formula, symmetry, case, experimental value, method, remark, result
SnHfSi2O8, Cm, -, -, MACE-MPA-0 (machine-learned potential), -, highest phonon frequency at q = 0 for the cell used in the calculation 809.8 cm-1
ZrHfN2(110) surface, P4/mmm, 4.5 Å thick film, -, LDA, doubtful: it includes the strain energy of another functional's geometry, E_surf 2.00 J m-2
elemental ruthenium (Ru), -, "(0001)-oriented surface, 17.2 Å thick film", -, PBEsol, -, mean density of states in a window of roughly ±0.2 eV centred on EF 1.007 states/eV per atom
Zn6AlGa3O12, Pm, -, -, PBE, -, hole effective mass (harmonic mean over directions) 0.985 mₑ; Zn3Ga2O6–Zn3Al2O6 mixing energy (R3m endmembers as reference) 15.04 meV/atom
CuTh2(101) surface, I4/mcm, 8.9 Å thick film, -, PBEsol, -, mean density of states in a window of roughly ±0.2 eV centred on EF 1.359 states/eV per atom
TiSnSr2O6, P4/mmm, -, -, MACE-MPA-0 (machine-learned potential), -, c44 87.13 GPa
NaSb(001) surface, P21/c, 11.0 Å thick film, -, r2SCAN, -, electron affinity 2.44 eV
IrTiSi2, P21/m, -, -, PET-MAD-S 1.6 (machine-learned potential), -, compression modulus 171 GPa
SnGe2S2O4, P1, -, -, r2SCAN, -, hole effective mass (harmonic mean over directions) 2.392 mₑ
α-tungsten monoboride, -, -, -, r2SCAN, -, mean density of states in a window of roughly ±0.4 eV centred on EF 0.295 states/eV per atom
YTaO4, C2/m, -, YTaO4 (P2/c): volume = 12.21 Å³/atom (diffraction), PBEsol, -, volume 15.1 Å3/atom
SnGeSSe(11-20) surface, R3m, 4.0 Å thick film, -, PBEsol, -, average distance from each atom to its closest neighbor 2.515 Å; vertical distance between the film's topmost and bottommost nuclei 2.116 Å; smallest interatomic separation 2.427 Å
AlGa2As3, I-4m2, -, -, PET-MAD-S 1.6 (machine-learned potential), -, Hill-averaged shear modulus GH 40.15 GPa; isotropic Young's modulus in the Voigt–Reuss–Hill (VRH) scheme 100.0 GPa; Poisson's ratio from the Hill-averaged bulk and shear moduli 0.245; polycrystalline longitudinal elastic wave velocity vl 5.013 km/s; polycrystalline shear wave velocity 2.912 km/s; Debye characteristic temperature from elastic data 338.9 K
Ga2AlIn3P5As, P1, -, -, PBE, -, average electron effective mass 0.08 mₑ
aluminium antimonide (AlSb), -, "(110)-oriented surface, 15.4 Å thick film", "ionisation energy = 5.22 eV (single crystal, (110) face, 2e+17 carriers per cm³, 300 K, p-type, photoemission threshold)", PW91, -, ionization potential 4.82 eV
In, Im-3m, -, "In (distorted ccp, I4/mmm): density = 7.31 g/cm³", PBE, -, unit cell dimension a 3.815 Å; ρ 6.865 g cm⁻³; average distance from each atom to its closest neighbor 3.304 Å; avg. distance from In to its 8 NNs 3.304 Å
GeSi3O8, P2/m, "neutral O vacancy defect (site 4 of 4), 48-atom host supercell, chemical potentials taken from the elemental phases", -, MACE-MPA-0 (machine-learned potential), -, E_form 6.20 eV
NiTiSi, F-43m, -, NiTiSi (Pnma): volume = 13.19 Å³/atom (diffraction), PET-MAD-S 1.6 (machine-learned potential), -, volume 14.1 Å3/atom
CoAgCaAs2, I-4m2, -, -, PBEsol, not the ground state, formation energy from the elements -0.34 eV per atom
AlPt(110) surface, P4/mmm, 18.1 Å thick film, -, PBEsol, -, E_surf 1.02 J m-2
GeSi2(001) surface, C2/m, "slab thickness 10.1 Å, H-passivated", -, HSE06@PBE, -, electron affinity 3.33 eV
Bi2ScSbTe6, Cm, "nanosheet, layer count 2", -, WC, doubtful, ionization potential 4.37 eV
titanium(III) nitride (TiN), I4/mmm, with -0.75% equibiaxial strain applied parallel to (001), -, PBEsol, -, unit cell dimension a 2.951 Å; c-axis length 4.220 Å
MoW2NbSe8, Pmm2, "neutral Se-on-W antisite (site 1 of 2), 24-atom host supercell, chemical potentials taken from the elemental phases", -, LDA, doubtful: it includes the strain energy of another functional's geometry, E_form 3.62 eV
Cd3ZnSe4, I-42m, "nanosheet, layer count 5", -, LDA, -, hole effective mass (harmonic mean over directions) 0.246 mₑ
SnSi3C4, P-43m, -, -, PBEsol+D3(BJ), -, volume 11.5 Å3/atom
Al2In2As3P, Fmm2, "neutral As vacancy defect (site 2 of 2), 40-atom host supercell, chemical potentials taken from the elemental phases", -, PBE+D3, doubtful: it includes the strain energy of another functional's geometry, E_form 3.16 eV
NiIrTi2Si2(100) surface, Pmn21, 7.4 Å thick film, -, r2SCAN, -, average distance from each atom to its closest neighbor 2.370 Å; vertical distance between the film's topmost and bottommost nuclei 6.182 Å; smallest interatomic separation 2.191 Å
HfMoSi, Pnma, "(001) surface, 12.2 Å film", -, PBEsol, -, average distance from each atom to its closest neighbor 2.564 Å; vertical distance between the film's topmost and bottommost nuclei 10.55 Å; smallest interatomic separation 2.474 Å
InAl2GaO6, Cm, -, -, PBE+D3(BJ), -, average electron effective mass 0.28 mₑ
TiWO4, Pmma, -, -, WC, -, formation energy from the elements -2.51 eV per atom
ZnAgMg2, Fm-3m, "neutral Zn-on-Mg antisite, 32-atom host supercell, chemical potentials taken from the elemental phases", -, r2SCAN, -, E_form 0.40 eV